DFT results

When the (010) surface of ordered Ba0.5Sr0.5ZnOS in Amm2 (7.7 Å thick film) is calculated with r²SCAN, the EA is 2.35 eV.
When the (11-20) surface of ZnSiN2 in R3m (9.2 Å film) is calculated with optB88-vdW, the EA is 4.37 eV.
When a sheet of 2H-WS2 in P63/mmc (5 layers) is calculated with r2SCAN+rVV10, the E_vac − E_VBM is 5.31 eV. In the lab, WS2 (R3m) shows an ionisation energy of 5.74 eV (film, 1 layer).
When the (100) surface of CoNi2Si6 in Immm (3.8 Å film) is calculated with PW91 (remark: doubtful), the D(E) averaged from about 0.2 eV below to about 0.2 eV above EF is 0.288 states/eV per atom.